DFT results

At the r2SCAN+rVV10 level, CaTi4O9 (P4/n) shows a bulk modulus of 42 GPa.
According to r2SCAN+rVV10, orthorhombic La2SnAs (No. 63) has a bulk modulus of 65 GPa.
At the r²SCAN level, Ag2CrO4 (Pnma) shows a bulk modulus of 66 GPa. Experiment gives Ag2CrO4 (Pnma) a bulk modulus of 52 GPa (powder, 295 K, X-ray diffraction in a diamond-anvil cell to 3.5 GPa).
According to r²SCAN, cubic BaPt6P2 (No. 205) has a bulk modulus of 177 GPa.
According to r2SCAN+rVV10, CdAlBiTe (R3m) has a bulk modulus of 44 GPa.
At the r2SCAN+rVV10 level, monoclinic BaIn2P2 (No. 11) shows a bulk modulus of 47 GPa.
At the r²SCAN level, hexagonal ScOs3B2 (No. 191) shows a bulk modulus of 285 GPa.
At the r2SCAN+U level, orthorhombic CrVO4 (Cmcm) shows a bulk modulus of 109 GPa. In experiments on it, the bulk modulus is 63 GPa (CrVO4-type).
At the DFT-LDA level, Hf2SnN MAX phase (No. 194) shows a bulk modulus of 173 GPa.
According to r2SCAN+U, monoclinic Na4Ni3Sb2O10 (No. 12) has a bulk modulus of 104 GPa.
According to r²SCAN, La3Al2O7 (I4/mmm) has a bulk modulus of 189 GPa.
At the r²SCAN level, Sr2RhO3 (Immm) shows a bulk modulus of 116 GPa.
At the r2SCAN+rVV10 level, rhombohedral HgAlSbTe (No. 160) shows a bulk modulus of 50 GPa.
At the r²SCAN level, orthorhombic Sr4Fe4O11 (No. 65) shows a bulk modulus of 150 GPa.
According to r²SCAN, La2Ir5B4 (Fmmm) has a bulk modulus of 218 GPa.
At the r2SCAN+rVV10 level, tetragonal Tb2MgNi2 (No. 127) shows a bulk modulus of 76 GPa.